Simulation summary

[OFR2] B2 AgMg: G_iso = 31.9 GPa, E (polycrystalline average) = 83.9 GPa, Poisson's ratio of a randomly oriented polycrystal = 0.315, elastic tensor component C11 = 93.2 GPa, elastic tensor component C12 = 66.5 GPa, elastic tensor component C13 = 66.5 GPa [expt.: C11 = 87.2 GPa (beta', single crystal, 77 K), C12 = 56.35 GPa (single crystal, 300 K, ultrasonic pulse-echo)]
[BEEF-vdW] orthorhombic SiP (space group Cmc21): calculated VBM–CBM gap = 1.69 eV [expt.: band gap = 1.71 eV]
[HSE] zircon-type terbium phosphate: heat of formation = -3.19 eV atom⁻¹ [expt.: formation enthalpy = -1969 kJ/mol, or -3.401 eV/atom (powder, 298.15 K, oxide-melt solution calorimetry)]
[r2SCAN+rVV10] dhcp La (space group P63/mmc): volume per atom = 36.0 Å³ per atom [expt.: volume = 37.42 Å³/atom (diffraction)]
[B3LYP] PbBiO2Cl (space group Cmcm): heat of formation = -1.33 eV atom⁻¹
[revPBE] BiPdLa (space group F-43m): G_iso = 30.3 GPa, E (polycrystalline average) = 78.7 GPa, Poisson's ratio of a randomly oriented polycrystal = 0.299, elastic tensor component C11 = 114 GPa, elastic tensor component C12 = 41.0 GPa, elastic tensor component C13 = 41.0 GPa [expt.: Young's modulus = 83 GPa (half-Heusler, polycrystal, spark plasma sintered, PEM)]
[MS2] Cu3Ba2NaS5 (space group C2/m): unit-cell edge length a = 16.437 angstrom, length of lattice vector b = 5.499 angstrom, cell length c = 10.357 angstrom, unit cell parameter beta = 98.33 °
[HSE06 with spin-orbit coupling] altaite (lead telluride), based on the r²SCAN-rVV10 crystal structure: calculated minimum vertical gap between the valence and conduction bands = 0.19 eV [expt.: smallest direct gap = 0.32 eV (rocksalt, 300 K, direct)]
[BLYP] C12A7 (space group I-4): unit-cell edge length a = 12.186 angstrom, cell length c = 12.077 angstrom
[B3LYP] RDP (rubidium dihydrogen phosphate) (space group I-42d): calculated VBM–CBM gap = 7.31 eV
[BLYP] GdMnO3 (space group Pnma) (remark: in its own antiferromagnetic order): magnetic moment = 0.00 Bohr magnetons per atom
[GGA-PBEsol] ZnWO4 (space group P2/c) (remark: the highest of several in any direction): zone-center LO phonon frequency = 874 cm^-1
[PBE0] hcp osmium: bulk modulus = 460 GPa [expt.: bulk modulus = 389 GPa (hcp, powder, 298 K, isothermal, third-order Birch-Murnaghan fit, quasi-hydrostatic, X-ray diffraction)]
[vdW-DF3-opt2] cubic silicon diarsenide: volume per atom = 18.8 Å³ per atom [expt.: volume = 18.21 Å³/atom (diffraction)]
[vdW-DF2] tetragonal CsPb2Br5 (space group I4/mcm): unit-cell edge length a = 8.835 angstrom, cell length c = 15.433 angstrom [expt.: a = 8.48, c = 15.25 Å (body-centered tetragonal, 300 K)]
[GGA-PBE] Na2CdGe2Se6 (space group Cc): calculated VBM–CBM gap = 1.38 eV
[PET-OMat (a learned potential that was trained on PBE), at its own relaxed structure and not DFT's] Co2TiSi (space group Fm-3m): heat of formation = -0.68 eV atom⁻¹ [expt.: formation enthalpy = -245 kJ/mol (give or take 0.018, at 298 K, by direct synthesis calorimetry)]
[vdW-DF3-opt2] hematite (ferric oxide): bulk modulus = 175 GPa [expt.: bulk modulus = 199 GPa (hematite, isothermal, pressure derivative assumed 4, powder XRD)]
[G0W0@r2SCAN] perovskite KZnF3 (space group Pm-3m), on the r2SCAN structure: calculated VBM–CBM gap = 8.35 eV
[revPBE+D3] WOCl4 (space group I4) (remark: D3 may have made this false): heat of formation = -1.28 eV atom⁻¹ [expt.: formation enthalpy = -161.7 kcal/mol]
[vdW-DF2] NaB3O5 (space group P21/c): heat of formation = -2.59 eV atom⁻¹ [expt.: formation enthalpy = -2299.1 kJ/mol (monoclinic, 298 K)]
[revPBE] CoZr2 (space group I4/mcm): magnetic moment = 0.00 Bohr magnetons per atom
[HSE06+D3] AuCdCsS2 (space group Cmme): calculated minimum vertical gap between the valence and conduction bands = 3.25 eV
[GGA-PBE] wurtzite beryllium oxide (space group P6_3mc): G_iso = 154 GPa, E (polycrystalline average) = 371 GPa, Poisson's ratio of a randomly oriented polycrystal = 0.205, elastic tensor component C11 = 428 GPa, elastic tensor component C12 = 117 GPa, elastic tensor component C13 = 83.2 GPa [expt.: shear modulus = 162 GPa (bromellite, 298 K), Young's modulus = 380 GPa (reference value at or below room temperature), Poisson's ratio = 0.26 (ceramic), C11 = 460.6 GPa (single crystal, 300 K), C12 = 126.5 GPa (wurtzite, single crystal, 298 K, adiabatic), C13 = 88.5 GPa (at room temperature, on a single crystal)]